DFT results

HSE06 hybrid DFT run on MnFe6Co7 (space group P2/m, monoclinic), Ag-for-Fe substitution (Ag_{Fe}) (site 1 of 3), 16.7% Ag-doped finished: N(E) within ~0.4 eV of EF = 0.306 states/eV per atom, spin polarization around the Fermi energy = -26.88 %, total magnetization of the cell = 31.57 Bohr magnetons, maximum atom-resolved spin moment = 3.721 Bohr magnetons
TM run on CoPTe (space group Pca21, orthorhombic), (010) face, slab thickness = 11.6 Å finished: conduction band minimum below the vacuum level = 4.52 eV
PET-MAD-S 1.6 (machine-learned potential) run on Y2O3 (space group C2/m, monoclinic) finished: bulk elastic modulus = 143 GPa [experiment: Y2O3 (C-type cubic bixbyite, Ia-3): bulk modulus = 147 GPa (powder, high-pressure XRD)]
PET-MAD-S 1.6 (machine-learned potential) run on Cs4Li3AgTi2Te8 (space group C2, monoclinic) finished: bulk elastic modulus = 15 GPa
r2SCAN meta-GGA run on Cu2CdSiSSe3 (space group Cm, monoclinic), (010) face, slab thickness = 4.0 Å finished: computed energy band gap = 1.85 eV
BEEF-vdW run on ordered Ta0.5Nb0.5P (space group Pc, monoclinic), neutral vacancy on the P sublattice (V_{P}) (next to 1 Nb and 5 Ta), 32-atom host supercell finished: computed highest occupied to lowest unoccupied eigenvalue gap = 0.000 eV
HSE06 hybrid DFT run on Bi4Si3O12 (space group I-43d), Ir substituting for Si, 1 in 6 finished: computed highest occupied to lowest unoccupied eigenvalue gap = 2.465 eV, total magnetization of the cell = 3 Bohr magnetons, maximum atom-resolved spin moment = 1.828 Bohr magnetons
GGA-PBEsol run on MgLaAu2Zn2 (space group P-3m1, trigonal), (11-20) face, slab thickness = 6.7 Å finished: N(E) within ~0.2 eV of EF = 0.660 states/eV per atom